compound  symmetry  case  theory  remark  result  experiment
GaAlPAs  Pmm2  -  M06-HF  -  calculated lowest direct band-gap energy E_dir 6.022 eV  -
MgP2O6  C2/m  -  PBEsol  -  median optical excitation energy 11.80 eV  -
CaMgSi2P4  No. 82  -  HSE06  -  ΔHf -0.56 eV/atom  -
intermetallic RhCuAl4  No. 12  -  MACE-MPA-0 (machine-learned potential)  -  lowest zone-center optical phonon frequency (negative if imaginary) 71.61 cm^-1  -
intermetallic Ru2Cu3  No. 166  -  r2SCAN  -  C33 334.7 GPa; C44 69.69 GPa; ν (Hill average) 0.314; longitudinal wave velocity of the polycrystalline aggregate 5.596 km s⁻¹; transverse sound velocity vt of the polycrystalline aggregate 2.917 km s⁻¹; θD from elastic constants 417.6 K  -
rock salt rubidium hydride  -  -  HSE06@PBE  -  calculated lowest direct band-gap energy E_dir 3.863 eV  optical gap 4.91 eV (at an unstated temperature, by optical transmission)
KSc2I6  P-31m  -  r2SCAN  -  density 3.873 g/cm³; mean distance to the closest neighbouring atom 3.000 Å; lattice parameter along the a axis 7.446 Å; cell length c 7.952 Å; I-site bond length averaged over the 2 nearest neighbours 2.936 Å  -
Ge7C  No. 25  +2% equibiaxial strain in (010)  PBEsol  -  volume 20.4 Å3/atom  -
intermetallic Cu2PtAl3  No. 123  -  mBEEF  -  density of electronic states g(E) within roughly 0.2 eV on either side of the Fermi level 0.237 states/eV per atom  -
CaZnSSe  No. 160  -  PBEsol  without LO-TO splitting  highest optical phonon frequency at Γ 303 cm^-1  -
Ti2SnSe6 (titanium tin selenide)  No. 12  -  BEEF-vdW  doubtful: the gap is so narrow that the bands may be crossed or inverted  calculated bandgap 0.08 eV  -
TiPdSi  Pnma  -  PBEsol+SOC  -  calculated bandgap 0.00 eV  -
CsSr2BiO5 (cesium strontium bismuth oxide)  No. 71  at the lattice parameters of RbSr2BiO5  evGW0@r2SCAN  -  calculated bandgap 3.47 eV  -
Ti4VGe3 (titanium vanadium germanide)  No. 140  uniaxially strained by +2.4% along [110]  r2SCAN  -  mean transverse normal strain -0.474 %  -
Zr2PtNi3Si4 (zirconium platinum nickel silicide)  No. 115  -  r2SCAN  -  compression modulus 190 GPa  -
FeNiTi2O6 (iron nickel titanium oxide)  No. 146  -  r2SCAN  -  volume 10.2 Å3/atom  -
half-Heusler NbIrGe  -  -  M06  -  calculated bandgap 1.96 eV  -
intermetallic Fe4Pt3Pd2  No. 12  -  SevenNet-0 (machine-learned potential)  -  lowest zone-center optical phonon frequency (negative if imaginary) 54.98 cm^-1  -
TaNb2Ru8Co  Cm  -0.5% biaxial strain in the (001) plane  r2SCAN  -  density of electronic states g(E) within roughly 0.4 eV on either side of the Fermi level 1.077 states/eV per atom; strain energy per atom 1.369 meV per atom; average of the two in-plane principal stresses (tension taken as positive) -2.966 GPa  -
Ba3SrMg2Si4O14  Cm  -  r2SCAN  -  volume 14.9 Å3/atom  -
intermetallic PtNi6Cu  No. 123  -  HSE12  -  calculated bandgap 0.00 eV  -
intermetallic CrCo2  No. 63  -  r2SCAN  -  lattice parameter along the a axis 2.458 Å; cell length b 12.78 Å; cell length c 3.931 Å; density 9.135 g/cm³; mean distance to the closest neighbouring atom 2.422 Å; distance from chromium to the closest atom in its first coordination shell 2.424 Å  -
Rb2Ge2Se5  No. 14  -  HSE06  -  calculated bandgap 2.93 eV  -
Mo5Al2C3 (molybdenum aluminum carbide)  No. 166  at the lattice parameters of V5Al2C3  r2SCAN  -  mean distance to the closest neighbouring atom 2.171 Å; average distance from the Mo site to its first coordination shell 2.073 Å  -